Calculated properties

r²SCAN run on ScAl2N3 (space group Cm) finished: lattice parameter a = 11.67 angstrom, lattice parameter b = 3.238 angstrom, c = 7.621 angstrom
SevenNet-l3i5 (machine-learned potential) run on KGeVCl6 (space group P312), neutral K_i, 27-atom cell, from the pure elements finished: ΔE_f = -2.37 eV
MVS run on Ca2RhAl (space group R3m), (11-20) facet, 6.3 Å film (remark: doubtful) finished: average DOS within approximately ±0.2 eV of the Fermi level = 0.783 states/eV per atom
rev-vdW-DF2 run on CaAg2GeS4 (space group I222), (100) facet, 16.9 Å film finished: valence band maximum below the vacuum level = 5.37 eV
r2SCANh run on chalcopyrite CuInS2 (space group I-42d), Zr_In, 1 in 8 (remark: doubtful: the moment doesn't fit the electron count, so bands are partly filled on this k-mesh) finished: calculated largest energy gap near the Fermi level = 1.051 eV, calculated occupied-unoccupied gap = 0.000 eV, net spin magnetic moment per cell = 0.750 μB, maximum site-projected spin moment = 0.401 μB; vs lab value: undoped CuInS2 (I-42d): band gap = 1.5 eV (optical absorption and thermoreflectance)
PBEsol run on NaNpCO5 (space group Pmn2_1), (100) facet, 12.2 Å film finished: net spin moment = 0.25 μB per atom
r²SCAN run on Nb5In2 (space group C2/m), (100) facet, 14.9 Å film finished: surface energy per unit area = 2.02 J m-2
PBEsol run on tetragonal SrNbO3, neutral V_Nb, 30-atom cell, from the pure elements finished: ΔE_f = 2.79 eV
r²SCAN run on Au5Cu4Ga2 (space group C2/m), (100) facet, 8.5 Å film finished: average nearest-neighbor distance ⟨d_NN⟩ = 2.577 angstrom, slab thickness between the outermost nuclei = 8.109 angstrom, minimum interatomic distance = 2.446 angstrom
SG4 run on Zn3S2Se (space group P-4m2) finished: calculated largest energy gap near the Fermi level = 1.629 eV, calculated occupied-unoccupied gap = 1.629 eV
HISS run on BaCuBi (space group I4_1md), (110) facet, 8.3 Å film finished: calculated bandgap = 0.90 eV
LDA run on chalcopyrite CuGaTe2, As_Ga, 1 in 8 (remark: doubtful: it includes the strain energy of another functional's geometry) finished: substitution energy = 1.75 eV